{"compound": "BiSb3Te6", "space_group": "Cm", "system": "-1.2% biaxial strain in the (100) plane", "method": "PBE+D3(BJ)", "strain energy per atom [meV atom⁻¹]": 2.008, "direction-averaged in-plane stress σ_ip (positive for tension) [GPa]": -0.850}
{"compound": "monoclinic K3HoV2Se8", "space_group": "No. 4", "method": "DFT-PBE", "lattice parameter a [Å]": 9.405, "lattice parameter b [Å]": 7.091, "unit cell dimension c [Å]": 12.79, "∠(a, c) of the conventional cell [degrees]": 90.30}
{"compound": "WMo3Te8", "space_group": "Pmm2", "method": "HSE06@PBE", "calculated smallest valence-to-conduction band gap at the same k-point [eV]": 1.243}
{"compound": "rhombohedral Pb2BiTaO6", "space_group": "No. 148", "system": "+2% uniaxial strain along [11-20]", "method": "DFT-PBE", "average electron effective mass [m₀]": 0.66}
{"compound": "O3-lithium cobalt oxide", "system": "+0.5% uniaxial strain along [0001]", "lab value": "unstrained LiCoO2 (R-3m): volume 8.04 Å³/atom (298 K, diffraction)", "method": "DFT-PBE", "volume per atom [Å^3/atom]": 8}
{"compound": "Li3VO4", "space_group": "Pmn21", "system": "+1.6% uniaxial strain along [010], other dimensions held", "lab value": "unstrained Li3VO4 (Pmn21): highest zone-centre phonon 884 cm⁻¹ (powder, infrared absorption)", "method": "DFT-PBE", "remark": "without LO-TO splitting", "highest Γ-point phonon frequency [cm-1]": 815}
{"compound": "Rb2PbCdF6", "space_group": "P4/mmm", "method": "rVV10", "calculated band-gap energy [eV]": 1.2}
{"compound": "cubic LiAg2Al", "space_group": "No. 225", "lab value": "volume 15.74 Å³/atom (diffraction)", "method": "DFT-PBEsol", "volume per atom [Å^3/atom]": 15}
{"compound": "trigonal Ti2TaCu3", "space_group": "No. 156", "system": "at 5 GPa", "method": "DFT-PBEsol", "volumetric change [%]": -3.337}
{"compound": "4H-Au", "space_group": "P63/mmc", "method": "DFT-PBEsol", "remark": "doubtful", "average nearest-neighbor distance ⟨d_NN⟩ [Å]": 2.888, "mean bond length between the Au site and its 12 nearest neighbours [Å]": 2.903}
{"compound": "SiC7", "space_group": "P-43m", "system": "+1% biaxial strain in the (001) plane", "method": "HSE06@PBE", "calculated band-gap energy [eV]": 3.5}
{"compound": "Mg3CdO4", "space_group": "Pm-3m", "method": "DFT (LDA)", "calculated band-gap energy [eV]": 1.1}
{"compound": "monoclinic LiSbS2", "space_group": "No. 15", "system": "+1.6% uniaxial strain along [010]", "method": "PBE+SOC", "calculated band-gap energy [eV]": 0.0}
{"compound": "Bi4AsO4Br", "space_group": "C2/m", "system": "-1% biaxial strain in the (001) plane", "method": "DFT-PBE", "longest Bi–X distance (X = first-shell neighbor) [Å]": 2.430, "out-of-plane strain normal to (001) [%]": 0.688}
{"compound": "orthorhombic AlB5N6", "space_group": "No. 38", "method": "rev-vdW-DF2", "lattice parameter a [Å]": 6.642, "lattice parameter b [Å]": 2.595, "unit cell dimension c [Å]": 13.78, "density [g/cm3]": 2.309, "average nearest-neighbor distance ⟨d_NN⟩ [Å]": 1.477}
{"compound": "rhombohedral AlPN2", "space_group": "No. 160", "method": "DFT (LDA)", "volume per atom [Å^3/atom]": 10}